Calculated properties

Q: What does r²SCAN give for enargite-type copper thiophosphate?
A: The K/μ is 2.24, the compressional wave velocity is 5.75 km/s, the transverse sound velocity is 3.04 km/s, the mean acoustic wave velocity is 3.40 km/s, the Debye temperature is 392 K and the lower limit of lattice thermal conductivity is 0.99 W m-1 K-1.

Q: What does r²SCAN+rVV10 give for SnIn$_{2}$CdAs$_{4}$ [I$\bar{4}$2m, #121]?
A: The K/μ is 2.19, the compressional wave velocity is 4.10 km/s, the transverse sound velocity is 2.19 km/s, the mean acoustic wave velocity is 2.44 km/s, the Debye temperature is 239 K and the lower limit of lattice thermal conductivity is 0.51 W m-1 K-1.

Task: estimate the r²SCAN result for GaZn$_{2}$SbO$_{6}$ [R3, #146].
Answer: K/μ 2.34, compressional wave velocity 6.94 km/s, transverse sound velocity 3.62 km/s, mean acoustic wave velocity 4.05 km/s, Debye temperature 552 K and lower limit of lattice thermal conductivity 1.7 W m-1 K-1

Q: What does r²SCAN give for Rh$_{8}$MgY$_{3}$ [R3m, #160] (remark: metallic, and in good metals electrons carry most of the heat)?
A: The K/μ is 2.50, the compressional wave velocity is 5.33 km/s, the transverse sound velocity is 2.72 km/s, the mean acoustic wave velocity is 3.05 km/s, the Debye temperature is 351 K and the lower limit of lattice thermal conductivity is 0.90 W m-1 K-1.

Q: What does r²SCAN give for Mn2WSe4 [P1]?
A: The K/μ is 1.61, the compressional wave velocity is 3.08 km/s, the transverse sound velocity is 1.79 km/s, the mean acoustic wave velocity is 1.99 km/s, the Debye temperature is 212 K and the lower limit of lattice thermal conductivity is 0.47 W m-1 K-1.

Q: What does r²SCAN+rVV10 give for tetrafluoroammonium tetrafluoroborate [Pbcm, #57]?
A: The K/μ is 2.22, the compressional wave velocity is 3.56 km/s, the transverse sound velocity is 1.89 km/s, the mean acoustic wave velocity is 2.11 km/s, the Debye temperature is 277 K and the lower limit of lattice thermal conductivity is 0.80 W m-1 K-1.

Q: What does r²SCAN give for Ni$_{2}$La$_{3}$Ge$_{7}$ [Cmmm, #65] (remark: metallic, and in good metals electrons carry most of the heat)?
A: The K/μ is 1.66, the compressional wave velocity is 4.77 km/s, the transverse sound velocity is 2.75 km/s, the mean acoustic wave velocity is 3.06 km/s, the Debye temperature is 335 K and the lower limit of lattice thermal conductivity is 0.77 W m-1 K-1.

Task: estimate the r²SCAN result for La4AgGa12 [Im-3m] (remark: metallic, and in good metals electrons carry most of the heat).
Answer: K/μ 1.55, compressional wave velocity 4.35 km/s, transverse sound velocity 2.56 km/s, mean acoustic wave velocity 2.84 km/s, Debye temperature 306 K and lower limit of lattice thermal conductivity 0.69 W m-1 K-1

Task: estimate the r²SCAN+rVV10 result for C$_{10}$H$_{12}$CdN$_{10}$O$_{12}$ [P$\bar{1}$, #2].
Answer: K/μ 3.01, compressional wave velocity 4.05 km/s, transverse sound velocity 1.94 km/s, mean acoustic wave velocity 2.19 km/s, Debye temperature 308 K and lower limit of lattice thermal conductivity 0.99 W m-1 K-1

Q: What does r²SCAN give for Pd$_{4}$TiHf [C2/m, #12] (remark: metallic, and in good metals electrons carry most of the heat)?
A: The K/μ is 3.52, the compressional wave velocity is 4.60 km/s, the transverse sound velocity is 2.09 km/s, the mean acoustic wave velocity is 2.35 km/s, the Debye temperature is 278 K and the lower limit of lattice thermal conductivity is 0.77 W m-1 K-1.

Q: What does r²SCAN+U+rVV10 give for Mn$_{2}$IBrCl$_{2}$ [R3m, #160]?
A: The K/μ is 1.87, the compressional wave velocity is 3.10 km/s, the transverse sound velocity is 1.73 km/s, the mean acoustic wave velocity is 1.93 km/s, the Debye temperature is 192 K and the lower limit of lattice thermal conductivity is 0.41 W m-1 K-1.

Q: What does r²SCAN give for Zr$_{3}$Ba$_{8}$Sb$_{4}$O$_{24}$ [I4/mmm, #139]?
A: The K/μ is 1.61, the compressional wave velocity is 6.23 km/s, the transverse sound velocity is 3.63 km/s, the mean acoustic wave velocity is 4.03 km/s, the Debye temperature is 490 K and the lower limit of lattice thermal conductivity is 1.3 W m-1 K-1.

Task: estimate the r²SCAN result for Sc2TiInN [P4/mmm] (remark: metallic, and in good metals electrons carry most of the heat).
Answer: K/μ 1.44, compressional wave velocity 6.66 km/s, transverse sound velocity 4.00 km/s, mean acoustic wave velocity 4.43 km/s, Debye temperature 516 K and lower limit of lattice thermal conductivity 1.2 W m-1 K-1

Q: What does r²SCAN give for hexagonal Gd2O3 [P-3m1]?
A: The K/μ is 2.90, the compressional wave velocity is 4.99 km/s, the transverse sound velocity is 2.43 km/s, the mean acoustic wave velocity is 2.73 km/s, the Debye temperature is 335 K and the lower limit of lattice thermal conductivity is 0.93 W m-1 K-1.
In experiments on Gd2O3 (C2/m), the Debye temperature is 362 K (polycrystal, from elastic constants, sonic resonance).

Task: estimate the r²SCAN+rVV10 result for AlInS$_{2}$ [C2/c, #15].
Answer: K/μ 1.98, compressional wave velocity 3.55 km/s, transverse sound velocity 1.95 km/s, mean acoustic wave velocity 2.18 km/s, Debye temperature 225 K and lower limit of lattice thermal conductivity 0.50 W m-1 K-1

Task: estimate the r²SCAN result for TiAl$_{10}$Ba$_{3}$O$_{20}$ [C2/m, #12].
Answer: K/μ 1.88, compressional wave velocity 7.43 km/s, transverse sound velocity 4.15 km/s, mean acoustic wave velocity 4.62 km/s, Debye temperature 594 K and lower limit of lattice thermal conductivity 1.6 W m-1 K-1

Task: estimate the r²SCAN result for calcium pyrovanadate [P$\bar{1}$, #2].
Answer: K/μ 1.81, compressional wave velocity 6.24 km/s, transverse sound velocity 3.52 km/s, mean acoustic wave velocity 3.91 km/s, Debye temperature 493 K and lower limit of lattice thermal conductivity 1.3 W m-1 K-1

Task: estimate the r²SCAN+rVV10 result for CdHgTe$_{2}$ [Cm, #8].
Answer: K/μ 3.30, compressional wave velocity 2.97 km/s, transverse sound velocity 1.38 km/s, mean acoustic wave velocity 1.55 km/s, Debye temperature 142 K and lower limit of lattice thermal conductivity 0.30 W m-1 K-1

Q: What does r²SCAN give for Al$_{3}$Ir$_{2}$Mn [P4/mmm, #123] (remark: metallic, and in good metals electrons carry most of the heat)?
A: The K/μ is 1.55, the compressional wave velocity is 5.44 km/s, the transverse sound velocity is 3.20 km/s, the mean acoustic wave velocity is 3.55 km/s, the Debye temperature is 443 K and the lower limit of lattice thermal conductivity is 1.2 W m-1 K-1.

Q: What does r²SCAN give for YPd2Ga2 [I4/mmm] (remark: metallic, and in good metals electrons carry most of the heat)?
A: The K/μ is 5.13, the compressional wave velocity is 4.13 km/s, the transverse sound velocity is 1.63 km/s, the mean acoustic wave velocity is 1.84 km/s, the Debye temperature is 209 K and the lower limit of lattice thermal conductivity is 0.59 W m-1 K-1.

Task: estimate the r²SCAN+rVV10 result for Sn$_{3}$Tl$_{5}$Br$_{12}$ [P$\bar{6}$2m, #189] (remark: metallic, and in good metals electrons carry most of the heat).
Answer: K/μ 3.36, compressional wave velocity 2.20 km/s, transverse sound velocity 1.02 km/s, mean acoustic wave velocity 1.14 km/s, Debye temperature 105 K and lower limit of lattice thermal conductivity 0.22 W m-1 K-1

Task: estimate the r²SCAN+U result for Gd3FeO6 [Cmc21].
Answer: K/μ 2.36, compressional wave velocity 5.47 km/s, transverse sound velocity 2.85 km/s, mean acoustic wave velocity 3.19 km/s, Debye temperature 394 K and lower limit of lattice thermal conductivity 1.1 W m-1 K-1

Task: estimate the r²SCAN result for InIr$_{2}$Ca$_{2}$ [Immm, #71] (remark: metallic, and in good metals electrons carry most of the heat).
Answer: K/μ 2.27, compressional wave velocity 4.05 km/s, transverse sound velocity 2.13 km/s, mean acoustic wave velocity 2.38 km/s, Debye temperature 253 K and lower limit of lattice thermal conductivity 0.59 W m-1 K-1

Task: estimate the r²SCAN result for IrMg$_{5}$ [C2/m, #12] (remark: metallic, and in good metals electrons carry most of the heat).
Answer: K/μ 1.53, compressional wave velocity 4.63 km/s, transverse sound velocity 2.74 km/s, mean acoustic wave velocity 3.03 km/s, Debye temperature 336 K and lower limit of lattice thermal conductivity 0.78 W m-1 K-1

Q: What does r²SCAN give for Pd$_{4}$Sr$_{2}$As$_{3}$P [P$\bar{4}$m2, #115] (remark: metallic, and in good metals electrons carry most of the heat)?
A: The K/μ is 3.07, the compressional wave velocity is 4.39 km/s, the transverse sound velocity is 2.09 km/s, the mean acoustic wave velocity is 2.35 km/s, the Debye temperature is 260 K and the lower limit of lattice thermal conductivity is 0.66 W m-1 K-1.

Task: estimate the r²SCAN result for RhPdNiS$_{4}$ [Imma, #74] (remark: metallic, and in good metals electrons carry most of the heat).
Answer: K/μ 3.83, compressional wave velocity 5.45 km/s, transverse sound velocity 2.40 km/s, mean acoustic wave velocity 2.70 km/s, Debye temperature 315 K and lower limit of lattice thermal conductivity 0.87 W m-1 K-1

Task: estimate the r²SCAN result for In$_{2}$Pd$_{2}$Y [P2$_{1}$/m, #11] (remark: metallic, and in good metals electrons carry most of the heat).
Answer: K/μ 2.68, compressional wave velocity 4.18 km/s, transverse sound velocity 2.09 km/s, mean acoustic wave velocity 2.34 km/s, Debye temperature 252 K and lower limit of lattice thermal conductivity 0.61 W m-1 K-1

Task: estimate the r²SCAN result for NiPd6Ga2 [Fmmm] (remark: metallic, and in good metals electrons carry most of the heat).
Answer: K/μ 3.12, compressional wave velocity 4.72 km/s, transverse sound velocity 2.24 km/s, mean acoustic wave velocity 2.52 km/s, Debye temperature 309 K and lower limit of lattice thermal conductivity 0.87 W m-1 K-1

Task: estimate the r²SCAN result for AlIrSi [Pmn2$_{1}$, #31] (remark: metallic, and in good metals electrons carry most of the heat).
Answer: K/μ 2.24, compressional wave velocity 5.80 km/s, transverse sound velocity 3.07 km/s, mean acoustic wave velocity 3.43 km/s, Debye temperature 421 K and lower limit of lattice thermal conductivity 1.1 W m-1 K-1

Task: estimate the r²SCAN result for Pd$_{8}$YCa$_{3}$ [R3m, #160] (remark: metallic, and in good metals electrons carry most of the heat).
Answer: K/μ 2.78, compressional wave velocity 4.57 km/s, transverse sound velocity 2.25 km/s, mean acoustic wave velocity 2.53 km/s, Debye temperature 283 K and lower limit of lattice thermal conductivity 0.71 W m-1 K-1

Q: What does r²SCAN+rVV10 give for silver tetrachloroaurate [C2/c, #15]?
A: The K/μ is 3.07, the compressional wave velocity is 2.36 km/s, the transverse sound velocity is 1.13 km/s, the mean acoustic wave velocity is 1.27 km/s, the Debye temperature is 131 K and the lower limit of lattice thermal conductivity is 0.31 W m-1 K-1.

Q: What does r²SCAN+rVV10 give for AsPO4 [Pnma]?
A: The K/μ is 1.64, the compressional wave velocity is 4.60 km/s, the transverse sound velocity is 2.67 km/s, the mean acoustic wave velocity is 2.96 km/s, the Debye temperature is 381 K and the lower limit of lattice thermal conductivity is 1.0 W m-1 K-1.